Simulation summary

compound & symmetry & case & theory & remark & result & expt. \\
\hline
γ-N$_{4}$Si$_{3}$ & Fd$\bar{3}$m & neutral vacant silicon site (4-fold site), Si-rich environment, 28 atoms per supercell & revPBE & doubtful: it includes the strain energy of another functional's geometry & formation energy 8.92 eV & - \\
Ga2SeS & Pmn21 & (100) surface, 9.3 Å film & PBEsol+D3(BJ) & - & calculated smallest direct gap 1.456 eV & - \\
HfPtSe$_{2}$Te$_{2}$ & P3m1 & - & rev-vdW-DF2 & - & density of states within about 0.4 eV of the Fermi level 0.212 states/eV per atom & - \\
ordered Si$_{2.5}$Ge$_{1.5}$C (100) & I$\bar{4}$m2 & film 5.4 angstroms in thickness & LDA & - & calculated band gap 0.00 eV & - \\
PtNiGe2 & Pmn21 & (100) surface, 5.3 Å film & PBEsol & doubtful: it includes the strain energy of another functional's geometry & surface energy 1.58 J/m2 & - \\
Sr2CaReS6 & I4/m & - & PBE & - & formation energy -1.22 eV/atom & - \\
YBr3 & C2/m & sheet, 3 layers & PBE+D3(BJ) & - & electron affinity 3.60 eV & - \\
ClNZr & R$\bar{3}$m & - & HSE06 & - & calculated band gap 2.75 eV & band gap 2.5 eV \\